Computed values

monoclinic ordered SnS$_{0.5}$Te$_{0.5}$ (Cm, #8)
functional: LDA
calculated band gap: 0.00 eV

BiSb$_5$Se$_6$Te$_3$, ultrathin sheet
functional: HSE06
calculated band gap: 1.23 eV

rhombohedral Bi (R-3m), (11-20) surface, 6.9 Å film
functional: r2SCAN+rVV10
calculated band gap: 0.31 eV
measured: bulk Bi (R-3m): smallest direct gap 0.01 eV (0 K, L-point gap of a semimetal, indirect band overlap)

trigonal NbMo$_2$ (P$\bar{3}$m1, #164), (0001) facet, 14.0 Å thin film
functional: PBE
calculated band gap: 0.00 eV

CdSb-type zinc monoantimonide, (001) facet, 8.1 Å thin film
functional: HSE06@PBE
calculated band gap: 1.04 eV
measured: bulk ZnSb (Pbca): band gap 0.5 eV (298 K)

RbAu (Pm-3m)
functional: rSCAN
calculated band gap: 0.62 eV

TiCo$_3$, (111) surface slab, t ≈ 8 Å, outermost Co atoms replaced with Pt
functional: r2SCAN
calculated band gap: 0.00 eV

monoclinic ordered Sc$_{0.6}$In$_{0.4}$N (C2/m, #12), (100) facet, 9.3 Å thin film
functional: rev-vdW-DF2
remark: doubtful: the gap is so narrow that the bands may be crossed or inverted
calculated band gap: 0.06 eV

Janus SnSSe (P3m1, #156), ultrathin sheet, thickness 1 layer
functional: PBE+D3(BJ)
calculated band gap: 0.94 eV
measured: SnSSe (alloy, P-3m1): band gap 1.59 eV (nanostructure, diffuse reflectance)

hexagonal Na$_3$Ba$_3$BiP$_2$ (P$\bar{6}$, #174)
functional: LDA
calculated band gap: 0.45 eV

GaAlAs2 (Pmn21), (100) surface, 6.1 Å film
functional: HSE06@PBE
calculated band gap: 0.95 eV

orthorhombic AlB$_2$N$_2$P (Imm2, #44), (100) facet, 6.7 Å thin film
functional: r2SCAN
remark: doubtful: the gap is so narrow that the bands may be crossed or inverted
calculated band gap: 0.08 eV

InAlGa2As3Sb (Cm, No. 8)
functional: rSCAN
calculated band gap: 0.68 eV

rhombohedral Li$_{16}$TaNbP$_8$O (R3, #146)
functional: PBE
calculated band gap: 1.85 eV

monoclinic Y$_2$HfSiO$_7$ (Cm, #8)
functional: PBE
calculated band gap: 4.79 eV

orthorhombic CsCNO (Pnma, #62), (100) facet, 11.7 Å thin film
functional: HSE06@PBE
calculated band gap: 5.66 eV

cubic zinc telluride, (110) facet, 12.9 Å thin film
functional: PBEsol
calculated band gap: 1.68 eV
measured: bulk ZnTe (cubic, F-43m): band gap 2.26 eV (300 K)

orthorhombic MgZn$_2$Te$_3$ (Imm2, #44), (100) facet, 10.9 Å thin film
functional: LDA
calculated band gap: 1.82 eV

In4TeSeS2 (Cm), sheet, 1 layer
functional: PBE0@PBE
calculated band gap: 2.81 eV

Sn$_2$Si$_2$S$_4$Te$_3$Se, ultrathin sheet
functional: HSE06
calculated band gap: 0.00 eV

rhombohedral NaLiTa$_2$O$_6$ (R3, #146)
functional: GW (G0W0@PBE)
calculated band gap: 4.80 eV

CrTe (Fm-3m), (001) surface, 17.2 Å film
functional: BLYP
calculated band gap: 0.00 eV
measured: bulk CrTe (B8_1 (NiAs type), P63/mmc): band gap 0 eV (metallic, no gap)

rhombohedral YOF (R-3m), (0001) surface, 18.8 Å film
functional: HSE06@PBE
calculated band gap: 6.38 eV
measured: bulk YOF (R-3m): band gap 7.2 eV (powder)

tetragonal In$_5$P$_2$As$_2$Sb (I$\bar{4}$m2, #119)
functional: revTPSS
remark: doubtful: so small a gap may close between the k-points
calculated band gap: 0.07 eV